Simulation summary

At the PBEsol level, the Ga_Ir defect in RuIr2NiSi8 (#65) (substitution level 1/4) shows a substitution energy of 2.30 eV.

According to r²SCAN, the (100) surface of BaMgSi (P4/nmm) (6.9 Å film) has a surface energy σ of 0.88 J/m2.

At the LDA level, a free-standing 2D crystal of WReS4 (#12) (1-layer) shows an electron work function of 4.52 eV.

At the PBEsol level, the (100) face of MgTaNbO6 (#102) (thickness t = 4.8 Å) shows an electron affinity (EA) of 5.19 eV.

According to PBEsol, TiSnO4 (#186) has a frequency of the highest optical mode at Γ in the computed cell of 973.0 cm⁻¹.

At the PET-OMat-S (machine-learned potential) level, the (110) face of Fe3CoB2 (#42) (thickness t = 7.0 Å) shows a surface energy σ of 2.69 J/m2.

According to PBEsol, the V_Al (q = 0) defect in In3Al2GaN6 (#8) (36-atom host supercell) (remark: doubtful: the moment doesn't fit the electron count, so bands are partly filled on this k-mesh) has a total magnetization of the cell of 2.852 Bohr magnetons and a maximum spin magnetic moment on a single atom of 0.468 Bohr magnetons.

At the PBEsol level, the (110) face of CoFe (#221) (thickness t = 3.9 Å) (remark: doubtful: the cells may differ in a second way, such as a distortion that only some of them made, so their differences needn't come from the stated change) shows an avg. NN distance rNN of 2.312 Å, a z_max − z_min of the slab's atomic positions of 2.278 Å and a shortest interatomic distance d_min of 2.312 Å.

At the r²SCAN level, the (100) face of Nb2CN (#44) (thickness t = 8.9 Å) shows a calculated electronic band gap of 0.00 eV.

Measurements on bulk PbFCl (P4/nmm) find an optical gap of 4.59 eV (single crystal, transmission edge). At the HSE06@PBE level, the (100) face of matlockite PbFCl (thickness t = 8.1 Å) shows a calculated minimum direct band gap of 4.946 eV.

According to PET-OMat-S (machine-learned potential), a neutral H interstitial in Si (Cmcm) (under +1% of biaxial strain in the (11-20) plane, 32-atom cell, from the pure elements) has a defect formation energy of 1.29 eV.

At the r²SCAN level, LaCoSi (#129) shows an average DOS within approximately ±0.2 eV of the Fermi level of 0.461 states/eV per atom, a spin polarisation near the Fermi level of 17.67 % and a maximum spin magnetic moment on a single atom of 0.622 Bohr magnetons.

At the r2SCAN+D3(BJ) level, the (111) face of YTh3 (#221) (thickness t = 8.6 Å) shows a calculated electronic band gap of 0.00 eV.

According to LDA, the (010) face of AgInS2 (silver indium disulfide) (#33) (thickness t = 12.3 Å) (remark: doubtful: it includes the strain energy of another functional's geometry) has a surface energy σ of 0.47 J/m2.

At the r2SCAN+SOC level, the (10-10) face of epsilon-tantalum(III) nitride (#189) (thickness t = 7.4 Å) shows an average DOS within approximately ±0.2 eV of the Fermi level of 0.351 states/eV per atom.

At the PBE level, Li2SbNbO6 (R-3) shows an E_f of -2.13 eV/atom.

In the lab, Al (Fm-3m) shows a mean surface energy of 0.98 J/m² (crystal-vapor). According to PET-OMAD-S (machine-learned potential), the (111) face of Al (aluminium) (#225) (thickness t = 6.9 Å) has a surface energy σ of 0.95 J/m2.

According to PBEsol, the Mn_Zn defect (site 4 of 4) in CdZn2O3 (#8) (25% Mn substitution) (remark: doubtful: the moment doesn't fit the electron count, so bands are partly filled on this k-mesh) has a total magnetization of the cell of 4.796 Bohr magnetons and a maximum spin magnetic moment on a single atom of 3.665 Bohr magnetons.

According to PBEsol, Br substituting for Te (next to 3 Sb and 3 Te) in GeSb2Te4 (R-3m) (1 in 16) has an average DOS within approximately ±0.4 eV of the Fermi level of 0.451 states/eV per atom.

According to PBE, Sn4Ge3C (#215) has an E_f of 0.35 eV/atom.

According to HSE06, the Rb_i (q = 0) defect in Cs2Rb2Cl3Br (#25) (+0.8% biaxial strain in the (100) plane ({110} in the parent tetragonal cell), 32-atom supercell) has a calculated widest gap in the density of states around EF of 5.203 eV, a calculated energy gap between occupied and unoccupied states of 0.000 eV and a maximum spin magnetic moment on a single atom of 0.025 Bohr magnetons.

According to WC, the (0001) face of hcp elemental gadolinium (#194) (thickness t = 8.7 Å) (remark: doubtful) has an average DOS within approximately ±0.2 eV of the Fermi level of 3.329 states/eV per atom and a spin polarisation near the Fermi level of -27.40 %.

At the PBE+U level, N substituting for O (site 2 of 3) in TiGe3O8 (C2/m) (4.17% N) shows a total magnetization of the cell of 1 Bohr magnetons and a maximum spin magnetic moment on a single atom of 0.577 Bohr magnetons.

At the r²SCAN level, the (11-20) face of GaAlNP (#156) (thickness t = 6.9 Å) shows a calculated electronic band gap of 2.00 eV.